DFT results

* dolomite-type SrB2SnO6 (R-3), +3% biaxial strain in the (0001) plane: PET-MAD-S 1.6 (machine-learned potential) mean atomic volume 12.1 Å^3/atom [experimental value: unstrained SrB2SnO6 (R-3): volume = 11.82 Å³/atom (diffraction)]
* Ag2GeO2 (C2/c): MACE-MPA-0 (machine-learned potential) mean atomic volume 16.4 Å^3/atom